{"formula": "YAlO3", "sg": "R-3c", "case": "(0001) biaxial strain, ε = +2%", "xc": "DFT (LDA)", "calculated band gap [eV]": 4.83}
{"formula": "ordered W0.5Mo0.5S0.75Te1.25", "sg": "Pm", "xc": "rev-vdW-DF2", "unit-cell edge length a [Å]": 5.861, "unit-cell parameter b [Å]": 3.388, "unit cell dimension c [Å]": 13.58, "crystallographic density Dx [g cm⁻³]": 7.966, "mean nearest-neighbour distance [Å]": 2.602, "interaxial angle β in the conventional cell [°]": 90.05}
{"formula": "NiFe", "sg": "C2/m", "case": "uniaxially strained by +1.6% along [001]", "xc": "PET-OMat-S (machine-learned potential)", "total energy per atom referenced to zero strain [meV per atom]": 1.955, "longitudinal stress in uniaxial tension (+) or compression (−) [GPa]": 3.523}
{"formula": "layered hexagonal AlN", "sg": "P63/mmc", "case": "initialized in the P63/mmc phase", "xc": "PBE+D3(BJ)", "remark": "doubtful: it includes the strain energy of another functional's geometry", "ΔHf [eV/atom]": -1.40, "expt.": "AlN (hexagonal, P63mc): formation enthalpy = -318 kJ/mol, or -1.648 eV/atom (298 K)"}
{"formula": "Si5C3Ge2", "sg": "Imm2", "case": "uniaxially strained by +3% along [001]", "xc": "PET-MAD-S 1.6 (machine-learned potential)", "total energy per atom referenced to zero strain [meV per atom]": 7.574, "longitudinal stress in uniaxial tension (+) or compression (−) [GPa]": 6.123}
{"formula": "Hg2Mg5S6Te", "sg": "R3m", "xc": "PET-OMat-S (machine-learned potential)", "remark": "without LO-TO splitting", "top zone-centre optical mode [1/cm]": 363}
{"formula": "ordered Sc0.8Ga0.2N", "sg": "R-3m", "xc": "DFT-PBEsol", "cell volume per atom [Å³/atom]": 10.8}
{"formula": "TiSiO4", "sg": "C2/m", "xc": "DFT-PBEsol", "harmonic average of the effective mass of holes over crystal directions [m_e]": 1.972}
{"formula": "Mn2CoO3", "sg": "Immm", "case": "(001) biaxial strain, ε = -1.6%", "xc": "DFT (LDA)", "D(E) averaged from about 0.2 eV below to about 0.2 eV above EF [states/eV per atom]": 0.598, "near-EF spin polarization [%]": 3.07, "maximum site-projected spin moment [μ_B]": 4.328}
{"formula": "ordered SnS0.5Te0.25Se0.25", "sg": "Pm", "xc": "rVV10", "remark": "without LO-TO splitting", "top zone-centre optical mode [1/cm]": 243}
{"formula": "VNbCN", "sg": "R3m", "case": "(0001) biaxial strain, ε = -1.6%", "xc": "DFT-PBE", "cell volume per atom [Å³/atom]": 9.9}
{"formula": "ordered Si0.5Ge0.5", "sg": "Cm", "xc": "GFN1-xTB (tight binding)", "cell volume per atom [Å³/atom]": 23.1}
{"formula": "SrTi2SnS6", "sg": "P4/mmm", "xc": "PET-OMAD-S (machine-learned potential)", "ΔHf [eV/atom]": -1.16}
{"formula": "Ag2CuSn", "sg": "P21/m", "xc": "DFT-PBEsol", "remark": "doubtful: the k-mesh, or the interpolation on it, may be too coarse", "D(E) averaged from about 0.2 eV below to about 0.2 eV above EF [states/eV per atom]": 0.263}
{"formula": "WMoC", "sg": "P3m1", "case": "uniaxially strained by -1.5% along [1-100]", "xc": "PET-OMat-S (machine-learned potential)", "cell volume per atom [Å³/atom]": 12.5}
{"formula": "Ta6CN2", "sg": "P-31m", "case": "P-31m order with 33% unlike pairs", "xc": "DFT-r2SCAN", "crystallographic density Dx [g cm⁻³]": 15.42, "mean nearest-neighbour distance [Å]": 2.158, "unit-cell edge length a [Å]": 5.331, "unit cell dimension c [Å]": 9.853}
{"formula": "ordered PbHf0.5Ti0.5O3", "sg": "P4/mmm", "case": "under an applied pressure of 5 GPa", "xc": "DFT-PBEsol", "volumetric change [%]": -2.542}
{"formula": "HfSi4C3Ge2", "sg": "P3m1", "xc": "MACE-MPA-0 (machine-learned potential)", "ΔHf [eV/atom]": -0.04}
{"formula": "BaSrFeBiO6", "sg": "F-43m", "case": "uniaxially strained by +0.5% along [110]", "xc": "DFT-PBEsol", "remark": "not the ground state", "crystallographic density Dx [g cm⁻³]": 7.103, "mean nearest-neighbour distance [Å]": 2.082, "shortest center-to-vertex distance in the Sr coordination polyhedron [Å]": 2.746, "distance from Sr to its farthest first-shell neighbor [Å]": 3.061, "average Poisson strain [%]": -0.189}
{"formula": "Hf3ZrTi2N6", "sg": "P-1", "xc": "r2SCAN+SOC", "D(E) averaged from about 0.4 eV below to about 0.4 eV above EF [states/eV per atom]": 0.361}
{"formula": "Mo3Zr2N5", "sg": "R-3m", "xc": "revPBE", "remark": "doubtful: it includes the strain energy of another functional's geometry", "ΔHf [eV/atom]": -0.76}
{"formula": "BaMnO3", "sg": "R3m", "case": "(0001) biaxial strain, ε = +1.5%", "xc": "DFT-PBEsol", "maximum site-projected spin moment [μ_B]": 2.532, "total energy per atom referenced to zero strain [meV per atom]": 4.230, "mean biaxial stress (tension positive) [GPa]": 3.868, "expt.": "unstrained BaMnO3 (hexagonal, P63/mmc): ordered moment = 3 μB (for Mn, 1.8 K)"}
{"formula": "CeCu2SiGe", "sg": "I4mm", "case": "-0.8% biaxial strain in the (100) plane", "xc": "PET-OMat-S (machine-learned potential)", "cell volume per atom [Å³/atom]": 16.8}
{"formula": "ScYO3", "sg": "R3c", "case": "uniaxially strained by -0.75% along [0001]", "xc": "mBJ", "calculated direct band gap [eV]": 5.822}
{"formula": "ferroelectric orthorhombic ZrO2", "xc": "SevenNet-l3i5 (machine-learned potential)", "θD^el [K]": 575.0}
{"formula": "ordered Ga0.4Al0.6N", "sg": "R3m", "case": "strained +4.5% in shear between [11-20] and [1-100]", "xc": "DFT (LDA)", "calculated band gap [eV]": 2.84, "expt.": "Ga0.4Al0.6N (alloy, P63mc): band gap = 5.0 eV (film, 10 K, band-edge photoluminescence peak)"}
{"formula": "Ti12In2TlSn", "sg": "P-6m2", "case": "uniaxially strained by +2.25% along [0001]", "xc": "DFT-PBEsol", "D(E) averaged from about 0.4 eV below to about 0.4 eV above EF [states/eV per atom]": 1.225, "total energy per atom referenced to zero strain [meV per atom]": 5.276, "longitudinal stress in uniaxial tension (+) or compression (−) [GPa]": 4.205}
{"formula": "Na3AgO", "sg": "Pm-3m", "case": "(001) biaxial strain, ε = -0.8%", "xc": "DFT (LDA)", "remark": "without LO-TO splitting", "top zone-centre optical mode [1/cm]": 398}
{"formula": "t-HfO2", "case": "(110) biaxial strain, ε = +2%", "xc": "DFT-PBEsol", "unit-cell edge length a [Å]": 3.574, "unit cell dimension c [Å]": 5.234, "crystallographic density Dx [g cm⁻³]": 10.46, "mean nearest-neighbour distance [Å]": 2.056, "shortest center-to-vertex distance in the Hf coordination polyhedron [Å]": 2.056, "distance from Hf to its farthest first-shell neighbor [Å]": 2.056, "expt.": "unstrained HfO2 (tetragonal, P42/nmc): density = 10 g/cm³ (high-temperature form)"}
{"formula": "Cd3SeTe2", "sg": "I-4m2", "case": "(001) biaxial strain, ε = +0.8%", "xc": "PBE0@PBE", "remark": "doubtful: the k-mesh, or the interpolation on it, may be too coarse", "calculated band gap [eV]": 1.94}
{"formula": "CuBiO2", "sg": "Pnma", "xc": "MACE-MPA-0 (machine-learned potential)", "remark": "without LO-TO splitting", "top zone-centre optical mode [1/cm]": 419}
{"formula": "ordered Al0.25In0.75Bi", "sg": "P-43m", "xc": "DFT-PBEsol", "incompressibility [GPa]": 36}